First-principles data

PBEsol gives Ga3BAs4 [R3m] (remark: doubtful: the gap is so narrow that the bands may be crossed or inverted) a calculated smallest direct gap of 0.018 eV. HSE06 gives InN a calculated smallest direct gap of 0.574 eV. When InN (P63mc) is measured, the band gap is 0.7 eV (photoluminescence).